DFT results

HSE06 predicts that AgNbCl6 in C2 has a calculated smallest valence-to-conduction band separation at the same k-point of 2.21 eV. HSE06 gives Pb2OSe in P21/m a calculated smallest valence-to-conduction band separation at the same k-point of 1.90 eV. HSE06 predicts that BaGaSiH in P3m1 has a calculated smallest valence-to-conduction band separation at the same k-point of 1.52 eV and a ρ of 4.74 g/cm³. In the lab, Ga2Te2Se (defect zincblende with ordered vacancy planes, F-43m) shows a band gap of 1.22 eV (optical transmission and reflectance). HSE06 predicts that Ga2Te2Se in Cc has a calculated smallest valence-to-conduction band separation at the same k-point of 2.04 eV. HSE06 gives Mg2CdSb2 in P3m1 a calculated smallest valence-to-conduction band separation at the same k-point of 1.18 eV. HSE06 gives lead chloroiodide in P-62m a calculated smallest valence-to-conduction band separation at the same k-point of 3.10 eV. HSE06 predicts that cubic BaCl2 in Fm-3m has a calculated smallest valence-to-conduction band separation at the same k-point of 6.94 eV. HSE06 gives Sr2ZnN2 in I4/mmm a calculated smallest valence-to-conduction band separation at the same k-point of 1.69 eV and a calculated electronic band gap E_g with SOC included of 1.65 eV. HSE06 gives BiRhO3 in R3m a calculated smallest valence-to-conduction band separation at the same k-point of 1.99 eV. HSE06 predicts that CsSnVO4 in P3m1 has a calculated smallest valence-to-conduction band separation at the same k-point of 4.13 eV. HSE06 predicts that Li3BaCd2P3 in R3m has a calculated smallest valence-to-conduction band separation at the same k-point of 1.49 eV. HSE06 predicts that BiGeVO6 in P312 has a calculated smallest valence-to-conduction band separation at the same k-point of 1.70 eV.